First-principles data

AlCo$_2$Mo (space group P4/mmm), in the TiCo$_2$Al lattice by PW91 → calculated band gap E$_g$ 0.0 eV
SnMg$_2$GeO$_6$ (space group R3) by rigid-ion Morse (force field) (remark: without LO-TO splitting) → highest optical phonon frequency at Γ 805 cm⁻¹
ScGe$_2$SbTe$_5$ (space group P3m1) by GLLB-SC → calculated band gap E$_g$ 0.7 eV
PbCdTe$_2$ (space group P3m1) by PBE → ΔH$_f$ -0.3 eV atom⁻¹
MgTe (space group P6$_3$mc) by PBE → calculated density 3.660 g/cc, average nearest-neighbor distance 2.818 angstrom, cell length a 4.605 angstrom, c-axis lattice parameter 15.01 angstrom, mean Te-site bond distance (CN = 4) 2.818 angstrom; vs experiment: MgTe (wurtzite, P63mc): density 3.85 g/cm³
V$_2$TiWO$_8$ (space group Cmmm) by PET-OMat-S (machine-learned potential) (remark: without LO-TO splitting) → highest optical phonon frequency at Γ 864 cm⁻¹
NbP (space group P6$_3$mc) by PBE → calculated band gap E$_g$ 0.0 eV; vs experiment: NbP (I41md): band gap 0 eV (a metal, no gap)
Ge$_5$Si$_3$ (space group P3m1) by r2SCAN (remark: doubtful: it includes the strain energy of another functional's geometry) → ΔH$_f$ 0.0 eV atom⁻¹